Simulation summary

CHGNet 0.3.0 (machine-learned potential) run on RuCu (Pm-3m), at 12 GPa finished: V/N = 12.5 Å^3/atom
PBE run on Al4AsPSe3 (P-6m2) finished: V/N = 22.2 Å^3/atom
PBEsol run on cubic potassium hexabromostannate(IV) (Fm-3m), +0.8% (001) biaxial strain finished: V/N = 32.6 Å^3/atom
r2SCAN+D3(BJ) run on B2NP (P3m1), under 3 GPa finished: V/N = 9.5 Å^3/atom
LDA run on PbSnO2 (P4mm) finished: V/N = 18.0 Å^3/atom
PBE run on BaSrTi2O6 (BST 50/50) (P4/mmm), under 3 GPa finished: V/N = 12.5 Å^3/atom
PBE+U run on Tm2GdMn6Ge6 (I4/mmm) finished: V/N = 16.7 Å^3/atom
PET-OMat-S (machine-learned potential) run on FeAlSr2O6 (P4/mmm) finished: V/N = 11.5 Å^3/atom
CHGNet 0.3.0+D3(BJ) (machine-learned potential) run on Ba2SnTiO6 (P4/mmm) finished: V/N = 13.7 Å^3/atom
r2SCAN run on WTiZrSi6 (P2), -0.75% (001) biaxial strain finished: V/N = 14.4 Å^3/atom
PBEsol run on Sc3InGaN5 (Cm), +1.2% biaxial strain in the (001) plane finished: V/N = 11.3 Å^3/atom
PBE run on AlZnAg6 (P4/mmm) finished: V/N = 17.1 Å^3/atom
MACE-MPA-0 (machine-learned potential) run on Co3Rh (Pm-3m) finished: V/N = 12.0 Å^3/atom
PBE run on NbHfSrBaO6 (P4_2/mmc) finished: V/N = 14.1 Å^3/atom
PBEsol run on Hf3SnO8 (Amm2) finished: V/N = 11.0 Å^3/atom
PET-OMAD-S (machine-learned potential) run on In3AsSb2 (Imm2), +0.75% (001) biaxial strain finished: V/N = 32.5 Å^3/atom
GFN1-xTB (tight binding) run on In6P5N (P31m) finished: V/N = 24.9 Å^3/atom
PBEsol run on Heusler FeCo2In (Fm-3m), -2% uniaxial strain along [111] finished: V/N = 12.6 Å^3/atom; vs measured: unstrained FeCo2In (Fm-3m): volume = 11.67 Å³/atom (diffraction)
PBEsol run on Ni3PtGeSi3 (Pm), +1% (001) biaxial strain finished: V/N = 13.1 Å^3/atom
PET-OMAD-S (machine-learned potential) run on Ga2Ba (P4/nmm) finished: V/N = 26.8 Å^3/atom
LDA run on Li2Ga (Cmcm) finished: V/N = 14.3 Å^3/atom; vs measured: volume = 15.83 Å³/atom (diffraction)
PBE run on ZrSi2O6 (C222) finished: V/N = 17.4 Å^3/atom
rSCAN run on TaBSn2 (P3m1) finished: V/N = 20.9 Å^3/atom
GFN1-xTB (tight binding) run on CSi3 (P3m1) finished: V/N = 16.3 Å^3/atom